Calculated properties

With PET-MAD-S 1.6 (machine-learned potential), we obtain for SnGe2S3 (P-3m1) an arithmetic mean of the Voigt and Reuss shear moduli of 34.17 GPa, a Hill-averaged Young's modulus of 85.41 GPa, a C11 of 99.14 GPa, a C12 of 27.11 GPa, a C13 of 43.57 GPa and a C33 of 85.25 GPa.
Calculations on InGaAl2P4 (P3m1) with PW91 (remark: without LO-TO splitting) yield an ω_max(Γ) of 432 cm^-1.
With GW (G0W0 from PBE), we obtain for rutile TiO2 (P42/mnm) a theoretical band gap of 3.16 eV. As measured, it has a band gap of 3.0 eV (rutile).
Calculations on CaS3 (Pmm2) with DFT (PBEsol) (remark: doubtful) yield an electronic density of states near the Fermi level (within about 0.2 eV) of 0.158 states/eV per atom.
Calculations on C15 ZrMn2 (Fd-3m) (no spin) with DFT (PBE) yield a volume of 14.3 A^3/atom.
Calculations on WMoTe4 (P-3m1) with rev-vdW-DF2 yield a volume of 25.4 A^3/atom.
With DFT (PBE), we obtain for HfZr2VN4 (Pmm2) (spins ferromagnetic) an electronic density of states near the Fermi level (within about 0.4 eV) of 0.434 states/eV per atom, a spin polarization near the Fermi level of 20.48 % and a maximum local spin moment of 1.432 μ_B.
With DFT (PBEsol), we obtain for CoNi7Ge4Si4 (Pm) (-2% isotropic strain within the (010) plane) a volume of 12.2 A^3/atom.
Calculations on LaLuO3 (P3m1) with SevenNet-l3i5 (machine-learned potential) (remark: without LO-TO splitting) yield an ω_max(Γ) of 508 cm^-1.
With DFT (PBE), we obtain for AgCu3Ni2Sn2 (Amm2) a volume of 14.8 A^3/atom.
Calculations on a sheet of WMoSe4 (-2% biaxial strain in its plane) with GFN1-xTB (tight binding) yield a lowest optical phonon frequency at Γ (imaginary shown as negative) of 92.42 cm^-1.
Calculations on SnMoTe4 (P2_1/m) (under 2 GPa) with PBE+D3(BJ) yield an a-axis length of 6.669 angstrom, a unit-cell edge length b of 3.665 angstrom, a unit-cell parameter c of 12.87 angstrom, a ρ of 7.789 g/cm3, a mean distance to the closest neighbouring atom of 2.813 angstrom and a smallest first-neighbour distance of tin of 2.878 angstrom.
Calculations on LaFeTi2O6 (I-42m) with DFT (PBEsol) yield an electronic density of states near the Fermi level (within about 0.2 eV) of 0.511 states/eV per atom, a spin polarization near the Fermi level of -59.81 % and a maximum local spin moment of 3.364 μ_B.
With r²SCANh, we obtain for LuScTa2O8 (P2) (-2.25% biaxial strain in the (001) plane) a theoretical band gap of 5.61 eV.
Calculations on Cs2LiInCl4 (P4mm) with DFT (PBEsol) yield a heat of formation of -1.66 eV/atom.
Calculations on AuCu3InBi (P-6m2) with DFT (PBE) yield a volume of 18.8 A^3/atom.
Calculations on Nb2O5 (Cmmm) (+1.2% uniaxial strain along [100]) with DFT (PBE) yield a longest center-to-vertex distance in the Nb coordination polyhedron of 2.233 angstrom and a mean lateral strain ε_lat of -0.368 %.
Calculations on Si3As4 (P31c) (-3.6% isotropic strain within the (0001) plane) with PET-MAD-S 1.6+D3(BJ) (machine-learned potential) yield a lowest optical phonon frequency at Γ (imaginary shown as negative) of 57.86 cm^-1.
With GFN1-xTB (tight binding), we obtain for SiC (P-6m2) (uniaxial strain ε = +1% along [1-100]) (remark: doubtful) a hole effective mass (harmonic mean over directions) of 1.734 m₀. Measurements on SiC (6H, P63mc) find a hole mass of 1 m_e (p-type, Hall measurements).
Calculations on YTaO4 (Cmmm) with WC yield a heat of formation of -3.36 eV/atom. In the lab, YTaO4 (M' monoclinic, P2/c) shows a formation enthalpy of -2067 kJ/mol (powder, 298 K, oxide melt solution calorimetry with literature oxide enthalpies).
With DFT (PBEsol), we obtain for ZrW2TiSi4 (Pm) an electronic density of states near the Fermi level (within about 0.2 eV) of 0.655 states/eV per atom.
With GFN1-xTB (tight binding), we obtain for Ge15Si (Pm) (under 2 GPa) a volume of 23.5 A^3/atom.
Calculations on a sheet of CuAlI4 (ε_biax = +0.5% in plane) with MACE-MPA-0 (machine-learned potential) yield a lowest optical phonon frequency at Γ (imaginary shown as negative) of -28.50 cm^-1.
Calculations on KLaTiO4 (P4/nmm) (at 2.5 GPa) with B3LYP yield a theoretical band gap of 4.40 eV. Measurements on KLaTiO4 (P4/nmm) at ambient pressure find a band gap of 4.09 eV (powder).
Calculations on zincblende CuBr with PET-OMat-S (machine-learned potential) yield an arithmetic mean of the Voigt and Reuss shear moduli of 12.45 GPa, a Hill-averaged Young's modulus of 34.18 GPa, a C11 of 53.86 GPa, a C12 of 40.46 GPa, a C44 of 18.82 GPa and a polycrystalline Poisson's ratio ν (Hill average) of 0.373. As measured, CuBr (F-43m) has a C11 of 43.5 GPa, a C12 of 34.9 GPa and a C44 of 14.7 GPa.
With DFT (PBE), we obtain for Al4As3Sb (R3m) (+2% isotropic strain within the (0001) plane) an a-axis length of 4.224 angstrom, a unit-cell parameter c of 40.25 angstrom, a ρ of 3.640 g/cm3, a mean distance to the closest neighbouring atom of 2.514 angstrom, a smallest first-neighbour distance of antimony of 2.635 angstrom and a longest center-to-vertex distance in the Sb coordination polyhedron of 2.686 angstrom.
With DFT (PBE), we obtain for CuCo2Ni (R-3m) a Drude plasma energy ħω_p along the c axis of 5.577 eV, a ⟨ρλ⟩ (orientational average) of 6.444 10⁻¹⁶ Ω m², an in-plane ρ_0 × λ (⊥ c) of 5.523 10⁻¹⁶ Ω m² and a ρ × λ parallel to the c axis of 9.667 10⁻¹⁶ Ω m².
Calculations on In2PN (P-4m2) with PBE0 yield a theoretical band gap of 0.64 eV.
Calculations on ScNbO4 (P-4m2) with DFT (PBEsol) yield a heat of formation of -3.04 eV/atom.
Calculations on Hg10SSe8Te (Cm) with PET-MAD-S 1.6 (machine-learned potential) yield a volume of 29.9 A^3/atom.
Calculations on CuPH4 (Cmmm) (under 4 GPa) with rev-vdW-DF2 yield a D(E_F) of 0.145 states/eV per atom.
With PBE+D3(BJ), we obtain for NbW3S8 (P-6m2) (under 1 GPa) (remark: doubtful) an electronic density of states near the Fermi level (within about 0.4 eV) of 0.186 states/eV per atom.